Calculations on Au3NiIn2 [P3m1, No. 156] with GGA-PBEsol yield a density ρ of 13.56 g/cm^3, a nearest-neighbor distance averaged over all atoms of 2.703 Å, a length of lattice vector a of 3.189 Å, a lattice constant c of 12.22 Å and an avg. NN distance at the Ni site (6 neighbors) of 2.582 Å.

Calculations on FeNiPt6 [I4/mmm, No. 139] with GGA-PBEsol yield a mean density of states in a window of roughly ±0.2 eV centred on E_F of 1.002 states/eV per atom, a spin polarization P close to the Fermi level of -11.26 % and a highest spin moment of any atom of 3.102 μ_B.

In experiments on NbB2 (P6/mmm), the Young's modulus is 630 GPa. With optB88-vdW, we obtain for AlB2-type NbB2 [P6/mmm, No. 191] a mean density of states in a window of roughly ±0.2 eV centred on E_F of 0.359 states/eV per atom, an average electron speed at the Fermi level of 7.982 10⁵ m/s, an arithmetic mean of the Voigt and Reuss shear moduli of 194.0 GPa, a VRH Young's modulus of 473.6 GPa, a C11 of 574.3 GPa and a C12 of 116.0 GPa.

Calculations on W2Co3PtNi2 [Pmm2, No. 25] (+0.75% uniaxial strain along [001]) with GGA-PBEsol yield a volume per atom of 12.0 Å3/atom.

Experiment gives LuZn (Pm-3m) a volume of 21.27 Å³/atom (diffraction). Calculations on B2 LuZn with rev-vdW-DF2 yield a volume per atom of 20.8 Å3/atom.

Calculations on Sr3MoS6 [P21/c, No. 14] with B3LYP yield a calculated energy band gap of 1.09 eV.

Calculations on Y5Mo2O12 [C2/m, No. 12] (+3% uniaxial strain along [100], other dimensions held) with r²SCAN yield a magnetization M of 0.05 Bohr magnetons per atom.

Calculations on ordered MgSnS1.5Se0.5 [R-3m, No. 166] with PET-OMAD-S (machine-learned potential) yield a lowest optical-branch frequency at the BZ center (negative for an imaginary mode) of 61.47 cm⁻¹.

Calculations on a sheet of ordered GeSe0.5Te0.5 (+3% uniaxial strain along a shortest lattice vector, other dimensions held) with HSE (remark: doubtful) yield a conduction band minimum below the vacuum level of 3.60 eV.

In the lab, MoO3 (Pnma) shows a volume of 12.69 Å³/atom (diffraction). Calculations on α-MoO3 with rev-vdW-DF2 yield a volume per atom of 12.8 Å3/atom.

Calculations on Mo2SnSe6 [Cm] (-2.4% biaxial strain in the (001) plane) with r2SCAN+D3(BJ) yield a longest Mo–X distance (X = first-shell neighbor) of 2.583 Å and a (001) out-of-plane strain of 1.234 %.

Experiment gives PtS2 (P-3m1) at ambient pressure a volume of 18.26 Å³/atom (diffraction). Calculations on PtS2 [R-3m] (at 2 GPa) with HSE06+D3 yield a volume per atom of 20.6 Å3/atom.

With GGA-PBEsol, we obtain for NaLaTi2O6 [P4/mmm] a volume per atom of 11.6 Å3/atom.

With rMS-RPBEl, we obtain for PtTi7 [Fm-3m, No. 225] an E_form of -0.18 eV per atom.

Calculations on La2PdNiBi2 [P-6m2, No. 187] with GGA-PBEsol yield an E_form of -0.76 eV per atom.

When unstrained RhAl (Pm-3m) is measured, the density is 8.1 g/cm³ (X-ray). Calculations on B2 RhAl [Pm-3m] (+2% biaxial strain in the (110) plane) with r²SCAN yield a density ρ of 7.974 g/cm^3, a nearest-neighbor distance averaged over all atoms of 2.570 Å, a distance from aluminum to the closest atom in its first coordination shell of 2.570 Å, a longest Al–X distance (X = first-shell neighbor) of 2.630 Å and a (110) out-of-plane strain of -1.524 %.

With MACE-MPA-0 (machine-learned potential), we obtain for La2FeRhGe4 [Amm2, No. 38] (+1.5% biaxial strain in the (010) plane) a volume per atom of 20.9 Å3/atom.

With PBEsol+D3, we obtain for InGa3Al2N6 [R3, No. 146] (remark: doubtful: it includes the strain energy of another functional's geometry) an E_form of -0.98 eV per atom.

Calculations on ordered Y3Ag2Al0.5Ga0.5 [C2/m, No. 12] (+1.6% biaxial strain in the (010) plane) with PET-MAD-S 1.6 (machine-learned potential) yield an E_strain of 4.381 meV atom⁻¹ and an average in-plane normal stress (+ tensile, − compressive) of 1.835 GPa.

Calculations on Mg2MnWO6 [P21/c] with GGA-PBEsol yield an E_form of -2.28 eV per atom.

Calculations on Al2PoTe2 [Imm2, No. 44] with optB88-vdW yield a K_0 of 32 GPa.

With WC, we obtain for Sc2RePt3Si4 [P-4m2] a mean density of states in a window of roughly ±0.2 eV centred on E_F of 0.439 states/eV per atom.

With GGA-PBEsol, we obtain for ZnSnO3 [R32] a hole effective mass m_h* harmonically averaged over directions of 1.613 m₀, an arithmetic mean of the Voigt and Reuss shear moduli of 56.49 GPa, a VRH Young's modulus of 152.6 GPa, a C11 of 273.6 GPa and a C12 of 153.4 GPa.

Calculations on Ca2NiPtO6 [P-3m1, No. 164] with GGA-PBEsol yield an E_form of -1.61 eV per atom.

Calculations on Ti3S4Te2 [P-3m1, No. 164] (-2.25% biaxial strain in the (0001) plane) with HSE06+D3(BJ) yield a mean density of states in a window of roughly ±0.2 eV centred on E_F of 0.238 states/eV per atom.

Calculations on C3I3N3 [R-3c, No. 167] (at 1.5 GPa) with r2SCAN+rVV10 yield an electron effective mass m* of 0.99 m₀.

With SevenNet-l3i5 (machine-learned potential), we obtain for Pt3Cu2Zn3 [Immm, No. 71] a lowest optical-branch frequency at the BZ center (negative for an imaginary mode) of -57.01 cm⁻¹.

With GGA-PBEsol, we obtain for NaAuF4 [P4/mmm, No. 123] a mean density of states in a window of roughly ±0.2 eV centred on E_F of 0.164 states/eV per atom.

Calculations on Cs2RbAuF6 [Fm-3m, No. 225] with DFT-LDA (remark: doubtful: a missing or small moment may come from starting with too little spin, or none) yield a mean density of states in a window of roughly ±0.2 eV centred on E_F of 0.993 states/eV per atom.

With GGA-PBEsol, we obtain for CsK2Cr3Te6 [C2/m, No. 12] (spins alternating (001) planes) a volume per atom of 29.2 Å3/atom.

Calculations on Ir7Hg [Fm-3m] (-1.5% biaxial strain in the (111) plane) with DFT-LDA yield a mean density of states in a window of roughly ±0.2 eV centred on E_F of 1.033 states/eV per atom.

Calculations on orthorhombic Ti3Sn with r²SCAN yield a volume per atom of 17.8 Å3/atom.